| formula | space group | method | result | experiment |
|---|---|---|---|---|
| TlTaI2Cl6 | P-1 | HSE | computed minimum direct band gap 2.15 eV; computed electronic band gap Eg with SOC included 1.88 eV | - |
| 1T-NiTe2 | - | r2SCAN+rVV10 | V/N 22.6 Å³/atom | volume = 22.94 Å³/atom (diffraction) |
| Ga3AlSe4 (gallium aluminum selenide) | No. 156 | vdW-DF-cx | theoretical density 4.65 g/cc | - |
| ZnBr2 (zinc bromide) | No. 152 | r²SCAN | V/N 30.6 Å³/atom | ZnBr2 (I41/acd): volume = 29.42 Å³/atom (diffraction) |